DFT results

rutile SnO2 [P42/mnm] by revPBE → cell volume per atom 12.8 Å3/atom [experiment: volume 11.91 Å³/atom (diffraction)]